{"formula": "MgO2Sn", "sg": "P4mm", "xc": "DFT-LDA", "volume [Å³ per atom]": 16.5}
{"formula": "NiPdV", "sg": "Imm2", "xc": "GGA-PBE", "volume [Å³ per atom]": 13.0}
{"formula": "alpha′-Ag3In", "sg": "Pm-3m", "case": "at 20 GPa", "xc": "CHGNet 0.3.0 (machine-learned potential)", "volume [Å³ per atom]": 16.5, "expt.": "Ag3In (Pm-3m) at ambient pressure: volume 17.79 Å³/atom (diffraction)"}
{"formula": "AlAs6Ga3In2", "sg": "P3m1", "case": "+0.5% biaxial strain in the (0001) plane", "xc": "GGA-PBEsol", "volume [Å³ per atom]": 24.7}